First-principles data

| Formula | Symmetry | System | Method | Remark | Result | observed |
|---|---|---|---|---|---|---|
| tetragonal Y2LuScO6 | I-42m | - | PBEsol | - | ΔE_f -3.0 eV/atom | - |
| monoclinic SnCl4 | P2/c | +1.6% biaxial strain in the (001) plane | PBE+D3(BJ) | - | strain energy 0.408 meV/atom; average in-plane normal stress (+ tensile, − compressive) 0.271 GPa | - |
| monoclinic Ge2ZrTiO8 | P2 | +1.5% biaxial strain in the (001) plane | r2SCAN | - | maximum first-shell bond length around germanium 1.983 Å; strain along the (001) plane normal -1.801 % | - |
| monoclinic Zn4CdMg3O8 | Pm | - | PBEsol+D3(BJ) | doubtful: it includes the strain energy of another functional's geometry | ΔE_f -1.8 eV/atom | - |
| orthorhombic CuSe2 | - | -1.6% biaxial strain in the (001) plane | PBEsol | - | D(E) averaged from about 0.2 eV below to about 0.2 eV above E_F 0.487 states/eV per atom; strain energy 3.896 meV/atom; average in-plane normal stress (+ tensile, − compressive) -2.160 GPa | - |
| Na3As-type Rb3Sb | - | - | revPBE+D3 | without LO-TO splitting | highest Γ-point phonon frequency 91 1/cm | - |
| hexagonal Pb3Y5 | P63/mcm | +3% biaxial strain in the (10-10) plane | r2SCAN | - | D(E) averaged from about 0.4 eV below to about 0.4 eV above E_F 0.586 states/eV per atom; strain energy 19.63 meV/atom; average in-plane normal stress (+ tensile, − compressive) 3.423 GPa | - |
| rhombohedral CdZnC2O6 | R-3 | - | MACE-MPA-0 (machine-learned potential) | - | ΔE_f -1.6 eV/atom | - |
| orthorhombic ZrSiO4 | Cmmm | - | vdW-DF-cx | - | volume per atom 10 Å³/atom | ZrSiO4 (I41/amd): volume 10.91 Å³/atom (diffraction) |
| trigonal TiHfSi2C4 | P3m1 | -1.5% biaxial strain in the (0001) plane | PBE | - | strain along the (0001) plane normal 0.796 % | - |
| hexagonal Zr3C | P6322 | - | SevenNet-0 (machine-learned potential) | - | ΔE_f -0.5 eV/atom | - |
| monoclinic SnVS3Se | P21/m | +1.5% uniaxial strain along [001] | PBE+D3(BJ) | - | lattice constant a 6.362 Å; lattice parameter b 3.462 Å; unit-cell edge length c 11.23 Å; ρ_calc 4.632 g/cm^3; mean nearest-neighbour distance 2.436 Å; minimum first-shell coordination distance d_min of Sn 2.541 Å | - |
| rhombohedral MoVN2 | R-3m | - | PET-OMAD-S (machine-learned potential) | - | modulus of rigidity (Hill average) 82.41 GPa; E_Hill 227.7 GPa; C11 440.7 GPa; C12 205.2 GPa; C13 303.3 GPa; C33 387.3 GPa | - |
| monoclinic Ni3CoGe4 | Pm | -3.6% biaxial strain in the (001) plane | PBEsol | - | maximum first-shell bond length around germanium 2.739 Å; strain along the (001) plane normal 4.458 % | - |
| monoclinic Sn2Cu3Ag3 | Pm | +1.5% biaxial strain in the (001) plane | MACE-MPA-0 (machine-learned potential) | - | strain energy 2.517 meV/atom; average in-plane normal stress (+ tensile, − compressive) 1.561 GPa | - |
| rhombohedral Ge3Si2 | R-3m | -2.4% biaxial strain in the (0001) plane | PET-OMAD-S (machine-learned potential) | - | strain energy 13.37 meV/atom; average in-plane normal stress (+ tensile, − compressive) -4.282 GPa | - |
| orthorhombic Pt2GeSi | Pmn21 | +1.5% biaxial strain in the (010) plane, other dimensions held | PET-MAD-S 1.6 (machine-learned potential) | - | strain energy 7.160 meV/atom; average in-plane normal stress (+ tensile, − compressive) 4.708 GPa | - |
| monoclinic CdSnO2 | Cm | - | LDA | - | volume per atom 15 Å³/atom | - |
| hexagonal BiGaAu2Nd2 | P-6m2 | - | PBEsol | - | magnetic moment 1.2 Bohr magnetons per atom | - |
| rhombohedral Au4Ru | R-3m | - | SevenNet-0 (machine-learned potential) | - | ΔE_f 0.2 eV/atom | - |
| orthorhombic SnCuNi2 | Pmm2 | - | vdW-DF-cx | - | D(E) averaged from about 0.2 eV below to about 0.2 eV above E_F 0.598 states/eV per atom | - |
| trigonal SnCuAg2 | P3m1 | at 8 GPa | r2SCAN | - | volume per atom 17 Å³/atom | - |
| In4Se3S | P-6m2 | - | PBE+D3(BJ) | - | ΔE_f -0.5 eV/atom | - |
| monoclinic ZnMg5O6 | C2/m | -3% biaxial strain in the (001) plane, other dimensions held | PET-MAD-S 1.6 (machine-learned potential) | - | strain energy 23.58 meV/atom; average in-plane normal stress (+ tensile, − compressive) -14.46 GPa | - |